Q: What does DFT-r2SCAN give for tetragonal Fe2B (I4/mcm)?
A: The largest site-resolved magnetic moment is 2.46 μ_B, the saturation magnetisation μ_0M_s is 1.97 T, the magnitude of the spin polarization at the Fermi level is 58 % and the FM stabilisation energy against the most favourable competing order is 164 meV per magnetic atom.
In experiments on it, the ordered moment is 1.9 μB (tetragonal CuAl2-type, for Fe) and the saturation magnetisation is 1.51 T (293 K).